Calculated properties

Crystal  Space group  Functional  Remark  Result  experiment
cubic Zn4Te3S  P-43m, cubic  PBEsol  -  highest zone-center phonon frequency of the computed cell 260.9 cm^-1; ΔH_mix relative to ZnTe (F-43m) and ZnS (F-43m) 42.97 meV atom⁻¹  -
cubic Zn4Se3O  P-43m, cubic  PBEsol  -  highest zone-center phonon frequency of the computed cell 368.0 cm^-1; ΔH_mix relative to ZnSe (F-43m) and ZnO (F-43m) 108.7 meV atom⁻¹  -
cubic Rb4BrF3  Pm-3m, cubic  revPBE  -  highest zone-center phonon frequency of the computed cell 177.3 cm^-1  -
gray antimony (Sb)  -  RPBE  -  highest zone-center phonon frequency of the computed cell 151.5 cm^-1  -
tetragonal PbGeO4  I4_1md, tetragonal  PBEsol  -  highest zone-center phonon frequency of the computed cell 729.4 cm^-1  -
AuCu3-type ScIn3  Pm-3m, cubic  PBEsol  -  highest zone-center phonon frequency of the computed cell 197.4 cm^-1; Poisson's ratio from the Hill-averaged bulk and shear moduli 0.313; longitudinal wave velocity of the polycrystalline aggregate 3.759 km s⁻¹; shear sound speed (polycrystalline) 1.961 km s⁻¹; θ_D^el 232.8 K  -
tetragonal Li2Zn2PN  P-4m2, tetragonal  PBEsol  -  highest zone-center phonon frequency of the computed cell 493.5 cm^-1  -
gallium monophosphide  -  PBEsol  -  highest zone-center phonon frequency of the computed cell 359.4 cm^-1; Poisson's ratio from the Hill-averaged bulk and shear moduli 0.240; longitudinal wave velocity of the polycrystalline aggregate 6.114 km s⁻¹; shear sound speed (polycrystalline) 3.574 km s⁻¹; θ_D^el 434.1 K  Poisson's ratio = 0.305 (298 K), longitudinal speed of sound = 6.32 km/s (298 K), transverse speed of sound = 3.75 km/s, Debye temperature = 450 K (zincblende)
c-boron nitride  -  PBEsol  -  highest zone-center phonon frequency of the computed cell 1151 cm^-1  -
zinc-blende AlAs  F-43m  PBEsol  -  highest zone-center phonon frequency of the computed cell 354.2 cm^-1  -
NaCl-type sodium hydride  -  PBE  -  highest zone-center phonon frequency of the computed cell 839.6 cm^-1; Poisson's ratio from the Hill-averaged bulk and shear moduli 0.175; longitudinal wave velocity of the polycrystalline aggregate 5.901 km s⁻¹; shear sound speed (polycrystalline) 3.702 km s⁻¹; θ_D^el 501.9 K  -
rock-salt NaBr  Fm-3m  PBEsol  -  highest zone-center phonon frequency of the computed cell 157.5 cm^-1; Poisson's ratio from the Hill-averaged bulk and shear moduli 0.264; longitudinal wave velocity of the polycrystalline aggregate 3.458 km s⁻¹; shear sound speed (polycrystalline) 1.958 km s⁻¹; θ_D^el 218.9 K  Poisson's ratio = 0.27 (single crystal, 300 K, isotropic average of handbook single-crystal elastic constants), longitudinal speed of sound = 3.33 km/s (NaCl structure, polycrystal, derived from elastic constants and density, VRH average), transverse speed of sound = 1.912 km/s (NaCl structure, polycrystal, derived from elastic constants and density, VRH average), Debye temperature = 224.6 K (from elastic constants, ultrasonic elastic constants at low temperature)
BaSrPd4As4  Cmmm  PET-OMat-S (machine-learned potential)  -  highest zone-center phonon frequency of the computed cell 177.9 cm^-1  -
zinc-blende BeS  F-43m  PBEsol  -  highest zone-center phonon frequency of the computed cell 574.9 cm^-1  -
cubic Na4Br3Cl  Pm-3m, cubic  PBEsol  doubtful  highest zone-center phonon frequency of the computed cell 160.8 cm^-1  -
cubic AlPb3  Pm-3m, cubic  PBE  -  highest zone-center phonon frequency of the computed cell 89.61 cm^-1  -
tetragonal NaLiCl2  P4/mmm, tetragonal  PBEsol  -  highest zone-center phonon frequency of the computed cell 249.4 cm^-1; ΔH_mix relative to NaCl (Fm-3m) and LiCl (Fm-3m) 36.45 meV atom⁻¹  -
zinc-blende aluminium nitride  -  PBEsol  -  highest zone-center phonon frequency of the computed cell 703.8 cm^-1  -
Sn4Sb3As  Pm-3m  PBEsol  -  highest zone-center phonon frequency of the computed cell 137.7 cm^-1  -
cubic Al4SbP3  P-43m, cubic  PBEsol  -  highest zone-center phonon frequency of the computed cell 403.6 cm^-1; ΔH_mix relative to AlP (F-43m) and AlSb (F-43m) 59.38 meV atom⁻¹  -
AlInP2  P-4m2  PBEsol  -  highest zone-center phonon frequency of the computed cell 412.4 cm^-1; ΔH_mix relative to InP (F-43m) and AlP (F-43m) 10.88 meV atom⁻¹  -
rock-salt RbH  Fm-3m  LDA  -  highest zone-center phonon frequency of the computed cell 610.5 cm^-1; Poisson's ratio from the Hill-averaged bulk and shear moduli 0.222; longitudinal wave velocity of the polycrystalline aggregate 3.089 km s⁻¹; shear sound speed (polycrystalline) 1.846 km s⁻¹; θ_D^el 210.4 K  -
Sn4SbAs3  Pm-3m  PBEsol  -  highest zone-center phonon frequency of the computed cell 167.3 cm^-1  -
B2 RhAl  Pm-3m  PBEsol  -  highest zone-center phonon frequency of the computed cell 341.8 cm^-1; Poisson's ratio from the Hill-averaged bulk and shear moduli 0.284; longitudinal wave velocity of the polycrystalline aggregate 6.585 km s⁻¹; shear sound speed (polycrystalline) 3.617 km s⁻¹; θ_D^el 508.9 K  -